DFT results

CoCdAs (P4/nmm) | DFT-PBEsol | net magnetic moment μ: 0.25 μB per atom
diamond cubic Si (Fd-3m), (001) surface, 4.1 Å film, hydrogen-capped | AM05 | surface energy γ relative to the bulk crystal and gas-phase H2: 0.459 J/m^2
CuO (P42/mmc), (101) surface, 10.1 Å film | PBEsol+D3(BJ) (remark: doubtful: it includes the strain energy of another functional's geometry) | surface energy σ: 1.14 J/m^2
theta-TaN (P-6m2), neutral N vacancy, 36-atom cell, N-rich | DFT-PBEsol | formation energy: 5.21 eV
monoclinic LaO8Ta2Y (P2, #3) | DFT-PBE | average distance from Y to its 8 nearest neighbors: 2.433 Å | average distance from La to its 8 nearest neighbors: 2.501 Å
tetragonal Mo2NbW2 (I4mm, #107), neutral W vacancy defect (8-fold site), 25 atoms per supercell | DFT-PBE | DOS within ~0.4 eV of EF: 0.666 states/eV per atom
LiAg (P3m1), neutral Ag vacancy (site 2 of 2), 36-atom cell | PBE+D3(BJ) | DOS within ~0.4 eV of EF: 0.345 states/eV per atom
cubic C4Si3Sn (P-43m, #215), Sn-site P, site fraction 1/4 | DFT-PBEsol | unit-cell parameter a: 4.473 Å | ⟨dNN⟩ (dopant site, 4-fold coordination): 1.824 Å | ΔV_atom/V_atom: -3.290 %
rhombohedral CaSSrTe (R3m, #160) | PBE+D3(BJ) | calculated direct gap Eg,dir: 2.291 eV
(11-20) trigonal Hg3SSeTe surface (P3m1, #156), 6.7-Å-thick slab | DFT-PBEsol (remark: doubtful: it includes the strain energy of another functional's geometry) | surface energy σ: 0.20 J/m^2
tetragonal CoNi3Si8 (P4/mmm, #123), neutral Ni vacancy defect (site 1 of 2), relative to the pure elements, supercell of 48 atoms | DFT-r2SCAN | formation energy: 2.73 eV
S4Se4SiSn3, 2D slab | DFT-r2SCAN (remark: doubtful: the cell and its end members may not have kept one structure) | mixing enthalpy ΔH_mix with respect to SiSSe and SnSSe in the same 2D structure: 32.61 meV atom⁻¹
rhombohedral Cl5K4Na (R-3m, #166) | WC | mean atomic volume: 29.0 Å^3/atom
(10-11) rhombohedral AgAu surface (R-3m, #166), 5.0-Å-thick slab | EAM (force field) | surface energy σ: 1.03 J/m^2
rutile MgF2 (P42/mnm) | DFT (LDA) | mean atomic volume: 10.7 Å^3/atom [measured: volume = 10.88 Å³/atom (diffraction)]
(100) orthorhombic magnesium silicon nitride surface, 5.3-Å-thick slab | AM05 (remark: doubtful: it includes the strain energy of another functional's geometry) | surface energy σ: 1.93 J/m^2